DFT results

Nb2ZnCdO7 (C2, No. 5) by DFT-PBEsol → volume 14 Å³/atom
GaIn4PSb4 (Cm, No. 8) by DFT-PBE → lattice constant a 15.04 Å, lattice constant b 4.539 Å, lattice constant c 11.10 Å, density 5.289 g/cm³, mean distance to the nearest neighbour 2.688 Å, β of the conventional cell 119.8 °
c-BP by DFT-PBE → bulk modulus 161 GPa; vs lab value: bulk modulus = 172 GPa
AlIn3P4 (P-43m, No. 215), under biaxial strain of -2.4% in the (001) plane by WC → volume 23 Å³/atom
NbYO4 (P21, No. 4), under biaxial strain of -1% in the (001) plane by TPSS → mean electron effective mass 1.52 m_e
ZrTiGe2 (Pmma) by PET-OMat-S (machine-learned potential) → bulk modulus 111 GPa
Ta2MnSr3O9 (P-3m1, No. 164) by PBE+U → largest spin moment on one atom 4.580 μB
Al2Ga5SbAs6 (R3m, No. 160), pressurized to 2 GPa by DFT-PBEsol → volume 23 Å³/atom
TaTe2 (P63/mmc) by rev-vdW-DF2 → density of states within about 0.2 eV of the Fermi level 0.939 states/eV per atom
Mo3ReS6Se2 (P3m1) by PBE+D3(BJ) → lattice constant a 3.161 Å, lattice constant c 24.48 Å, density 6.462 g/cm³, mean distance to the nearest neighbour 2.419 Å
GaIn3Te4 (I422, No. 97), under biaxial strain of +2% in the (001) plane by DFT (LDA) → theoretical band gap 0.0 eV
TiN, under uniaxial strain of +0.8% in the [111] direction by MEAM (force field) → energy relative to the unstrained cell 0.735 meV/atom, uniaxial stress, positive in tension 3.108 GPa
ScAuSSe (R3m, No. 160) by DFT-PBE → hole mass (harmonic mean over directions) 0.242 m_e
ZrHfN2 (Pmmn, No. 59) by DFT-PBEsol → density 10.67 g/cm³, mean distance to the nearest neighbour 2.251 Å
LaSc4InN6 (C2/m) by DFT-r2SCAN → mean electron effective mass 0.46 m_e
W3MoS4Se4 (Pm), -0.75% uniaxial strain along [010] by DFT-PBE → theoretical smallest direct gap 1.170 eV
wolframite-type TaScO4 by DFT-PBE → volume 12 Å³/atom
MgSnP2 (I-42d) by HSEsol → theoretical band gap 2.0 eV
Ba2GeTe3 (P-3m1) by DFT-PBE → formation energy -1.2 eV/atom
rutile SnO2 (P42/mnm, No. 136), under uniaxial strain of -0.75% in the [100] direction by DFT-PBEsol (remark: doubtful) → lowest optical phonon at the zone centre (negative if imaginary) 102.9 cm⁻¹
Co2Ca2O5 (Pbam, No. 55) by DFT (LDA) → net magnetic moment 0.5 μB/atom
Al5Co3Ni2 (P-6m2, No. 187), lattice parameters set to Ru2Co3Al5 values by DFT-PBE → theoretical band gap 0.0 eV
AlB7N8 (Fmm2), at 1 GPa by PBE+D3(BJ) → volume 9 Å³/atom
Ga2SeS, freestanding sheet by DFT-PBE → mean electron effective mass 0.19 m_e